DFT-PBEsol gives the (010) surface plane of orthorhombic PdMo2Hf3 [Cmmm] (13.7 Å thick layer) an electron work function of 4.5 eV.
PBEsol+DMFT gives a (001)-oriented film of MnSi2 (thickness ~15 Å, Ge replacing the outermost Si atoms) a largest screened d-shell local moment in the paramagnetic phase of 0.745 μ_B, a highest instantaneous on-site magnetic moment of the d electrons of 1.943 μ_B and a m*/m_band of 2.099.
In the lab, bulk AuNb3 (A15, Pm-3n) shows a band gap of 0 eV (a metal, no gap). HISS gives the (110) surface plane of tetragonal AuNb3 [P4/mmm] (11.9 Å thick layer) a calculated bandgap energy of 0.0 eV.
DFT (r2SCAN) predicts that the (001) surface plane of triclinic AuSbS2 [P-1] (11.9 Å thick layer) has an IP of 5.8 eV.
DFT-PBEsol predicts that the (001) surface plane of monoclinic Cu4Ru2La3 [C2/m] (8.0 Å thick layer) has a surface energy σ of 1.1 J/m^2.
In experiments on GeO2 (P42/mnm), the volume is 9.26 Å³/atom (diffraction). DFT (r2SCAN) predicts that GeO2 [C2/m] has a V/N of 10 Å³/atom.
Experiment gives HfTe2 (P-3m1) a = 3.951, c = 6.659 Å (CdI2 type). r²SCAN+rVV10 gives CdI2-type HfTe2 a cell length a of 3.972 angstrom and a lattice parameter c of 6.765 angstrom.
DFT-PBEsol predicts that Mn incorporated on the W sublattice in tetragonal Al3Co3WTi [P-4m2] (1/4 substitution) has a N(E) within ~0.4 eV of E_F of 1.011 states/eV per atom, a spin polarization ratio near the Fermi energy of -0.69 %, a total magnetization of the cell of 7.507 μ_B and a maximum site-projected spin moment of 3.040 μ_B.
DFT (r2SCAN) predicts that a neutral O vacancy in Ti8C5O3 [R-3m] (32-atom cell, from the pure elements) has an E_f of 5.1 eV.
r²SCAN+D3(BJ) predicts that the (001) surface of SnNb2O6 [C2/c] (11.1 Å film) has an E_vac − E_CBM of 4.3 eV.
HLE17 gives the (001) surface plane of tetragonal Hf2Sb [I4/mmm] (9.4 Å thick layer) an electron work function of 4.2 eV.
DFT (r2SCAN) gives orthorhombic Ru4Co2Ge2Si [Amm2] a V/N of 13 Å³/atom.
DFT (r2SCAN) gives Al incorporated on the Pt sublattice in cubic Pd2Pt6B [Fm-3m] (1/24 substitution) a N(E) within ~0.4 eV of E_F of 1.025 states/eV per atom.
hybrid DFT (HSE06) predicts that Na3TeH [Pm-3m] has a calculated maximum gap around the Fermi energy of 3.510 eV and a calculated energy of the lowest unoccupied state relative to the highest occupied state of 3.510 eV.
optB88-vdW gives the (100) surface plane of tetragonal Ga3NbTi4 [I4/mmm] (10.9 Å thick layer) an electron work function of 4.6 eV.
hybrid DFT (HSE06) gives the (010) surface plane of monoclinic OsLi3O4 [C2/m] (4.3 Å thick layer) (remark: not the ground state) an electron work function of 4.5 eV.